ZnIr$_{4}$La$_{2}$Ge$_{3}$ (P$\bar{4}$m2), (1 1 2) slab by r²SCAN → E$_{vac}$ − E$_{F}$ 3.89 eV
Ca5Al2Sb6 (Pbam) by the study of doping limits (r²SCAN, against HSE06's band edges) → n-type doping limit (E$_{CBM}$ − E$_{F}$) -0.33 eV, E$_{F}$ − E$_{V}$ at the p-type doping limit -0.54 eV
PbSb2O6-type SrSb$_{2}$O$_{6}$ (P$\bar{3}$1m) by r²SCAN+rVV10 → rigidity modulus 52 GPa, tensile modulus 133 GPa
spinel Cr$_{2}$CoO$_{4}$ by HSE → HSE06 bulk modulus 201 GPa, G$_{HSE06}$ 88 GPa, E (HSE06) 230 GPa; vs lab value: bulk modulus 209 GPa (powder, synchrotron XRD in diamond anvil cell)
NbGdO$_{4}$ (C2/c) by r²SCAN, with HSE06's ε∞ → low-frequency dielectric constant 20.3
AgCd2GaS4 (Pmn21) by r²SCAN → calculated smallest valence-to-conduction band separation at the same k-point 1.59 eV; vs lab value: band gap 2.28 eV (single crystal, 297 K, optical absorption edge)
MoTa$_{8}$Tm$_{7}$C$_{16}$ (P$\bar{1}$) by r²SCAN → heat of formation -0.68 eV/atom
RhMgO$_{3}$ (P2$_{1}$/m) by r²SCAN → bulk modulus B 187 GPa
Dy$_{4}$AsTe$_{3}$ (Cmmm) by r²SCAN+rVV10 → volumetric mass density 8.36 g cm⁻³, decomposition energy ΔE$_{d}$ (compound minus competing phases) 12 meV/atom, DOS(E$_{F}$) 0.39 per eV per atom
cubic AlSb, (1 1 0) slab by RPBE → E$_{ads}$(C) from RPBE 3.82 eV
OsSb$_{16}$Si$_{16}$Te$_{47}$ (P1) by r²SCAN+rVV10 → magnetization M 0.00 μB/atom
Mn$_{4}$Sc$_{3}$Ge$_{4}$ (Immm) by r²SCAN → magnetization M 0.00 μB/atom
Sn$_{5}$Ti$_{3}$S$_{12}$ (Pm) by r²SCAN+rVV10 → volumetric mass density 4.22 g cm⁻³, decomposition energy ΔE$_{d}$ (compound minus competing phases) 7 meV/atom, cohesive energy 4.41 eV/atom
monoclinic HfO$_{2}$ (P2$_{1}$/c) by r²SCAN → hole polaron level above the VBM 1.36 eV, self-trapping energy of the hole polaron 0.41 eV, STH level depth on oxygen 1.36 eV
ScSe$_{2}$S (Cmcm) by r²SCAN+rVV10 → barrier height for layer gliding 3.15 meV/Å^2, interlayer slip barrier (harder-to-shear interface if there are two) 3.15 meV/Å^2
BaZnC$_{2}$O$_{6}$ (R3) by r²SCAN → mean atomic volume 12.3 Å³ per atom
Cr$_{7}$MnSr$_{16}$Sb$_{8}$O$_{48}$ (I4/m) by r²SCAN+U (remark: the magnetic order is undecided) → largest site-resolved magnetic moment 3.37 μ_B, magnetization 0.01 T, energy gain of the FM state over the most stable alternative spin configuration -1 meV per magnetic atom
Au$_{5}$Pt (C2/m), (2 0 $\bar{1}$) slab by r²SCAN → surface energy γ 1.04 J/m²
Ca2MoO4 (Pbca) by r²SCAN+U → volumetric mass density 4.31 g cm⁻³, decomposition energy ΔE$_{d}$ (compound minus competing phases) 22 meV/atom
Al$_{2}$GaN$_{3}$ (Cm), (3 1 3) slab by r²SCAN+rVV10 → surface energy γ 2.53 J/m²
Cd$_{4}$MgSc$_{3}$ (Im$\bar{3}$m) by r²SCAN → heat of formation -0.30 eV/atom
monoclinic Nb$_{6}$C$_{5}$ (C2/m) by r²SCAN+rVV10 → rigidity modulus 172 GPa, tensile modulus 421 GPa
Nb$_{5}$N$_{6}$ (P6$_{3}$/mcm) by r²SCAN → minimum plasma frequency over all directions 2.64 eV, maximum plasma frequency over all directions 2.95 eV, a-axis plasma frequency 2.64 eV, intraband plasma frequency for b-axis polarisation 2.64 eV, plasma energy along the c direction 2.95 eV, rms group velocity of electrons at the Fermi energy 2.72 10⁵ m/s
orthorhombic CaZrO3 (Pnma) by r²SCAN → volumetric mass density 4.62 g cm⁻³, decomposition energy ΔE$_{d}$ (compound minus competing phases) -20 meV/atom, cohesive energy 6.85 eV/atom; vs lab value: density 4.621 g/cm³ (perovskite type, X-ray cell volume)